Calculated properties

Experiment gives V2O3 (R-3c) a C33 of 316 GPa (high-temperature metallic phase, 298 K) and a C44 of 80 GPa (high-temperature metallic phase, 273 K). r2SCAN+D3 gives karelianite (vanadium sesquioxide) an elastic constant C33 of 369 GPa, an elastic constant C44 of 101 GPa and an elastic constant C66 of 92.5 GPa.
RPBE predicts that antifluorite Be2B (Fm-3m) has an elastic constant C33 of 255 GPa, an elastic constant C44 of 131 GPa and an elastic constant C66 of 131 GPa.
Experimentally, V (Im-3m) has a C44 of 42.6 GPa (single crystal). rev-vdW-DF2 predicts that bcc vanadium has an elastic constant C33 of 274 GPa, an elastic constant C44 of 14.5 GPa and an elastic constant C66 of 14.5 GPa.
Experimentally, MnCO3 (R-3c) has a C33 of 133 GPa (Brillouin scattering), a C44 of 44.5 GPa (Brillouin scattering) and a C66 of 66 GPa (Brillouin scattering). GGA-PBEsol predicts that rhodochrosite (manganese carbonate) has an elastic constant C33 of 122 GPa, an elastic constant C44 of 40.2 GPa and an elastic constant C66 of 59.3 GPa.
HSE gives hauerite (manganese disulfide) an elastic constant C33 of 118 GPa, an elastic constant C44 of 35.4 GPa and an elastic constant C66 of 35.4 GPa.
Experimentally, GaP (F-43m) has a C44 of 70.47 GPa (zincblende, single crystal, 300 K, n-type, 1-8e16 cm-3). AM05 gives zinc-blende gallium phosphide an elastic constant C33 of 133 GPa, an elastic constant C44 of 68.0 GPa and an elastic constant C66 of 68.0 GPa.
Experimentally, DyVO4 (I41/amd) has a C66 of 15 GPa (tetragonal I4_1/amd, 298 K, Brillouin scattering). LDA predicts that zircon dysprosium vanadate has an elastic constant C33 of 353 GPa, an elastic constant C44 of 47.9 GPa and an elastic constant C66 of 16.9 GPa.
r2SCAN+rVV10 gives CeCu2Si2 (I4/mmm) an elastic constant C33 of 203 GPa, an elastic constant C44 of 93.8 GPa and an elastic constant C66 of 70.7 GPa.
In the lab, SrClF (P4/nmm) shows a C33 of 76.8 GPa (ultrasonic and Brillouin scattering), a C44 of 28.7 GPa (ultrasonic and Brillouin scattering) and a C66 of 31.5 GPa (ultrasonic and Brillouin scattering). BLYP gives matlockite-type SrClF (P4/nmm) an elastic constant C33 of 54.9 GPa, an elastic constant C44 of 21.6 GPa and an elastic constant C66 of 23.0 GPa.
When Nb3Sn (Pm-3n) is measured, the C44 is 40.8 GPa (300 K). vdW-DF3-opt2 predicts that A15 niobium-tin has an elastic constant C33 of 230 GPa, an elastic constant C44 of 28.4 GPa and an elastic constant C66 of 28.4 GPa.
When Mg (P63/mmc) is measured, the C33 is 61.5 GPa (hexagonal, single crystal, 298 K, adiabatic), the C44 is 16.4 GPa (hcp, single crystal) and the C66 is 16.9 GPa (hexagonal, single crystal, 298 K). PBE0 predicts that hcp magnesium has an elastic constant C33 of 76.3 GPa, an elastic constant C44 of 25.9 GPa and an elastic constant C66 of 23.1 GPa.
HSEsol predicts that Nb2CAs MAX phase has an elastic constant C33 of 415 GPa, an elastic constant C44 of 199 GPa and an elastic constant C66 of 135 GPa.
optB88-vdW gives 3R-silver gallium oxide an elastic constant C33 of 404 GPa, an elastic constant C44 of 15.3 GPa and an elastic constant C66 of 73.6 GPa.
Experimentally, CdSe (P63mc) has a C33 of 84.5 GPa (wurtzite), a C44 of 13.15 GPa (wurtzite, single crystal, 298 K, adiabatic) and a C66 of 14.3 GPa (hexagonal, 298 K, ultrasound). MS2 predicts that cadmoselite (cadmium selenide) has an elastic constant C33 of 80.7 GPa, an elastic constant C44 of 12.6 GPa and an elastic constant C66 of 14.1 GPa.
Experimentally, CsPbCl3 (Pm-3m) has a C44 of 5.04 GPa (by ultrasound). GGA-PBEsol predicts that cubic cesium lead chloride (#221) has an elastic constant C33 of 58.5 GPa, an elastic constant C44 of 4.8 GPa and an elastic constant C66 of 4.8 GPa.
In the lab, WSi2 (I4/mmm) shows a C33 of 552.3 GPa, a C44 of 211.6 GPa and a C66 of 217.5 GPa. BLYP gives tetragonal tungsten disilicide (#139) an elastic constant C33 of 446 GPa, an elastic constant C44 of 166 GPa and an elastic constant C66 of 163 GPa.